Computed values

Stillinger-Weber (force field) gives Cd3HgTe4 (Pm) an average volume per atom of 34 Å³/atom.

PET-MAD-S 1.6+D3(BJ) (machine-learned potential) gives ZnTe (P63mc) an average volume per atom of 28 Å³/atom. In experiments on ZnTe (F-43m), the volume is 28.08 Å³/atom (diffraction).

DFT (PBE) gives wurtzite LiCl (-2.4% biaxial strain in the (0001) plane) an average volume per atom of 20 Å³/atom. As measured, unstrained LiCl (Fm-3m) has a volume of 17.00 Å³/atom (diffraction).

SevenNet-0 (machine-learned potential) predicts that rock salt HfN (-3% uniaxial strain along [001]) has an average volume per atom of 12 Å³/atom. Experiment gives unstrained HfN (Fm-3m) a volume of 11.53 Å³/atom (diffraction).

PBE+D3(BJ) gives AgBiPCl (Pmn21, No. 31) (+1.5% uniaxial strain along [100]) an average volume per atom of 23 Å³/atom.

WC gives FeSi-type CoSi an average volume per atom of 11 Å³/atom.

AM05 gives MgLa2GeO6 (P4/mmm, No. 123) an average volume per atom of 12 Å³/atom.

DFT (PBEsol) predicts that AgPtCu (P3m1, No. 156) has an average volume per atom of 14 Å³/atom.

PBE+D4 gives As2Te2Se (R3m, No. 160) an average volume per atom of 25 Å³/atom.

DFT (PBE) predicts that EuAgAs (P63/mmc) has an average volume per atom of 24 Å³/atom. In experiments on it, the volume is 23.86 Å³/atom (diffraction).

PET-OMat-S (machine-learned potential) predicts that BaMn2As2 (I4/mmm, No. 139) (at 20 GPa) has an average volume per atom of 17 Å³/atom.

vdW-DF-cx gives tetragonal BaTiO3 (P4mm, No. 99) (-0.5% uniaxial strain along [001]) an average volume per atom of 13 Å³/atom. Experiment gives unstrained BaTiO3 (P4mm) a volume of 12.86 Å³/atom (diffraction).

PET-OMat-S (machine-learned potential) gives IrCoSi2 (P4/mmm) (remark: doubtful: it relaxed to a cell whose proportions differ from the given one's by over 8%) an average volume per atom of 12 Å³/atom.

MACE-MPA-0 (machine-learned potential) predicts that TaBiV2O10 (Pm, No. 6) has an average volume per atom of 14 Å³/atom.

DFT (PBEsol) gives MoNbN2 (I41/amd, No. 141) an average volume per atom of 10 Å³/atom.

EAM (force field) predicts that CoFe (C2/m, No. 12) (+3% uniaxial strain along [010]) has an average volume per atom of 11 Å³/atom. Measurements on unstrained CoFe (Pm-3m) find a volume of 11.66 Å³/atom (diffraction).

EAM (force field) gives B2 CuPd (Pm-3m) an average volume per atom of 14 Å³/atom. Experimentally, it has a volume of 13.34 Å³/atom (diffraction).

DFT (PBEsol) gives alpha-Mg2SiO4 (-3% uniaxial strain along [100]) an average volume per atom of 10 Å³/atom. In the lab, unstrained Mg2SiO4 (Pnma) shows a volume of 10.34 Å³/atom (diffraction).

DFT (PBEsol) predicts that MgCdAl4O8 (F-43m) has an average volume per atom of 10 Å³/atom.

SevenNet-l3i5 (machine-learned potential) predicts that double perovskite Ba2CoMoO6 (at 10 GPa) has an average volume per atom of 13 Å³/atom. Experimentally, Ba2CoMoO6 (Fm-3m) at ambient pressure has a volume of 13.22 Å³/atom (diffraction).

SevenNet-l3i5 (machine-learned potential) gives CdSO4 (F-43m, No. 216) (at 1.5 GPa) an average volume per atom of 24 Å³/atom. Measurements on CdSO4 (Pmn21) at ambient pressure find a volume of 12.12 Å³/atom (diffraction).

DFT (PBE) gives ZrGeO4 (P21/c, No. 14) an average volume per atom of 11 Å³/atom. As measured, ZrGeO4 (I41/a) has a volume of 10.41 Å³/atom (diffraction).

PBE+D3(BJ)-ATM predicts that Ag3NbSe4 (P-43m, No. 215) has an average volume per atom of 28 Å³/atom.

PW91 predicts that InAlPSb (P3m1, No. 156) (+2% biaxial strain in the (10-10) plane) has an average volume per atom of 29 Å³/atom.

MACE-MPA-0+D3(BJ) (machine-learned potential) gives Nb2O5 (P2/m) (remark: doubtful) an average volume per atom of 14 Å³/atom. When Nb2O5 (C2/c) is measured, the volume is 11.91 Å³/atom (diffraction).

DFT (PBE) predicts that B2 VRu (-2% biaxial strain in the (001) plane) has an average volume per atom of 13 Å³/atom. As measured, unstrained VRu (Pm-3m) has a volume of 13.50 Å³/atom (diffraction).

DFT (PBEsol) predicts that C5Ge2Si5 (Pmm2, No. 25) has an average volume per atom of 12 Å³/atom.

PET-MAD-S 1.6 (machine-learned potential) predicts that Li2AgAl (F-43m, No. 216) has an average volume per atom of 15 Å³/atom. In the lab, it shows a volume of 16.00 Å³/atom (diffraction).

DFT-LDA gives B1 PbS an average volume per atom of 25 Å³/atom. In the lab, it shows a volume of 25.86 Å³/atom (120 K, diffraction).

DFT (PBEsol) predicts that Ba2MnMoO6 (Fm-3m, No. 225) (+1.5% biaxial strain in the (001) plane) has an average volume per atom of 13 Å³/atom. Experiment gives unstrained Ba2MnMoO6 (Fm-3m) a volume of 13.62 Å³/atom (diffraction).

PET-MAD-S 1.6 (machine-learned potential) predicts that rock salt InAs has an average volume per atom of 23 Å³/atom. As measured, InAs (F-43m) has a volume of 27.79 Å³/atom (diffraction).

DFT-LDA gives Ta3Ti2WN6 (P3, No. 143) an average volume per atom of 11 Å³/atom.